Calculations on Sr2WO5 (C2/c) (+2.4% biaxial strain in the (001) plane, other dimensions held) with DSH yield a calculated band gap Eg of 4.97 eV. Experimentally, unstrained Sr2WO5 (Pna21) has a band gap of 4.0 eV (powder, UV-vis diffuse reflectance).

With LDA (VWN), we obtain for L12 Ni₃Sn a calculated band gap Eg of 0.00 eV. When Ni3Sn (P63/mmc) is measured, the band gap is 0 eV (a metal, no gap).

Calculations on tetragonal As2 Cd1 K2 Mg1 (#115) with r2SCAN yield a calculated band gap Eg of 1.02 eV.

Calculations on orthorhombic Ag1 Au1 Ca2 Te6 Y2 (#38) (+2% (001) biaxial strain, out-of-plane dimension fixed) with HSE06 yield a calculated band gap Eg of 1.42 eV.

Calculations on rhombohedral Ga2 P2 Sr1 (#166) with HSE06 yield a calculated band gap Eg of 0.61 eV.

With HSE06, we obtain for cubic Br4 K1 Tl3 (#221) a calculated band gap Eg of 2.85 eV.

Calculations on orthorhombic Nb1 Pt1 Rh1 Ru1 (#47) (at the lattice parameters of MoRuRhPt) with HSE06 yield a calculated band gap Eg of 0.00 eV.

Calculations on trigonal Al3 As2 Ga3 P4 (#156) with HSE06 yield a calculated band gap Eg of 1.86 eV.

With r²SCANh, we obtain for orthorhombic Al4 In1 P5 (#44) (under +4.5% shear between [100] and [001]) a calculated band gap Eg of 2.11 eV.

Calculations on tetragonal Al3 Fe1 Mn1 Zn1 (#139) with AM05 yield a calculated band gap Eg of 0.00 eV.

Calculations on H₄NF-III with SCAN0 yield a calculated band gap Eg of 10.20 eV.

With rVV10, we obtain for Si3O4 (P21/c) a calculated band gap Eg of 0.67 eV.